Calculated properties

We ran AM05 on orthorhombic BiZnP in I2₁2₁2₁ and found that its heat of formation is 0.1 eV/atom. In the lab, SnZnCu2Se4 (I-4) shows a formation enthalpy of -392 kJ/mol, or -0.5079 eV/atom (calorimetry of direct synthesis from the elements). When primitive mixed CuAu SnZnCu₂Se₄ is calculated with mBEEF (remark: doubtful: it includes the strain energy of another functional's geometry), the heat of formation is -0.4 eV/atom.